Calculated properties

cadmoselite (cadmium selenide), ε$_{biax}$ = +1.6% in the (0001) plane by DFT-PBEsol -> volume per atom 28.7 Å³/atom [experiment: unstrained CdSe (P63mc): volume 28.05 Å³/atom (diffraction)]
MgZnNI (R3m), under 4 GPa by PBE+D3 -> volume per atom 16.2 Å³/atom